Calculated properties

Ba5Co5O14 [P-3m1] by AM05+U → highest spin magnetic moment among all atomic sites 3.194 μB
Ag2HgSiS3Se [No. 8], (010) slab, 7.9 Å film by DFT-HSE06 → nearest-neighbor distance averaged over all atoms 2.276 angstrom, film thickness (nucleus to nucleus) 7.833 angstrom, minimum atomic pair distance r_min 2.049 angstrom
HfNb2WC4 [No. 8] by DFT-r2SCAN → calculated energy band gap 0.0 eV
Co4Fe3Ni [P-6m2] by PBEsol+DMFT → maximum PM-phase persistent d-shell moment 1.432 μB, largest instantaneous d-electron local moment 2.221 μB, mass enhancement m*/m 2.480
Pd2CuSn [No. 123], neutral Cu on the Sn site, 32-atom cell by HSEsol (remark: doubtful: the average over energy may be far from the value at the Fermi level itself, and can even change the other way) → density of states within about 0.4 eV of the Fermi energy 0.251 states/eV per atom
AcBr2I [No. 63], (010) slab, 12.2 Å film by DFT-r2SCAN → electron affinity 3.3 eV
HfMoSi4 [P4/mmm], (110) surface, 9.1 Å film by DFT-HSE06 → density of states within about 0.2 eV of the Fermi energy 0.336 states/eV per atom
silver aluminum diselenide [No. 166] by DD-PBE0 → calculated maximum bandgap in the neighbourhood of the Fermi energy 1.633 eV, calculated gap between the highest occupied and lowest unoccupied levels 1.633 eV; vs measured: AgAlSe2 (I-42d): band gap 2.5 eV
CdAlAsSe [No. 160], (11-20) slab, 6.2 Å film by DFT-HSE06 → γ_surf 0.5 J m⁻²
Y3VPd12 [No. 123], neutral Pd vacancy (site 5 of 5), 32-atom cell, from the pure elements by DFT-PBEsol → formation enthalpy 1.9 eV
RhCu3Pd2 [No. 123] by DFT-PBEsol (remark: doubtful) → density of states within about 0.4 eV of the Fermi energy 1.089 states/eV per atom, electron spin polarization in an energy window around EF -6.26 %
SrRuPF [No. 129], (101) slab, 14.5 Å film by DFT-HSE06 (remark: doubtful: it includes the strain energy of another functional's geometry) → γ_surf 1.1 J m⁻²
Cd2CuP2O8 [No. 2], (001) slab, 6.5 Å film by SevenNet-l3i5 (machine-learned potential) → γ_surf 0.3 J m⁻²
Au4In5Sn3 [No. 42], neutral In vacancy (site 1 of 3), 24-atom cell by SOGGA → density of states within about 0.4 eV of the Fermi energy 0.350 states/eV per atom
Au2Al, (001)-oriented slab, about 11 Å thick, with Zn for the outermost Au by DFT-r2SCAN → density of states within about 0.2 eV of the Fermi energy 0.384 states/eV per atom
Mg2Cd3Se2Te3 [No. 44], (100) slab, 8.9 Å film by DFT-HSE06 (remark: doubtful: the cells may differ in a second way, such as a distortion that only some of them made, so their differences needn't come from the stated change) → calculated min. direct gap 2.354 eV
Ba2CdSb2 [No. 72] by PET-OMat-S (machine-learned potential) → Hill-averaged shear modulus GH 14.07 GPa, VRH-averaged elastic modulus E 36.57 GPa, Poisson's ratio (Voigt–Reuss–Hill average) 0.299
Ba2NiO4 [I4/mmm], K substituting for Ba, 25% K by PBEsol+DMFT → maximum PM-phase persistent d-shell moment 0.374 μB, largest instantaneous d-electron local moment 1.329 μB
chalcopyrite zinc tin diarsenide, In substituting for Zn, 1 in 8 by AM05 (remark: doubtful: it includes the strain energy of another functional's geometry) → substitutional energy 0.2 eV
PtSn2Nb2S10 [No. 8] by r²SCAN+D3(BJ) → average spacing between neighboring layers 5.715 angstrom
cobalt diselenide [No. 227], (001) slab, 7.2 Å film by PET-OMat-S (machine-learned potential) → γ_surf 0.4 J m⁻²
Hf3TiNi4Ga2Bi2 [No. 5] by DFT-PBEsol → effective mass of electrons 0.57 m0
Ag7Cu3 [P4mm] by DFT-PBEsol (remark: without LO-TO splitting) → highest optical phonon frequency at Γ 222 cm⁻¹
Co8N [No. 225], (111) slab, 16.4 Å film by HISS (remark: doubtful: the run may have ended in a false, metastable or unconverged electronic or spin state) → highest spin magnetic moment among all atomic sites 2.195 μB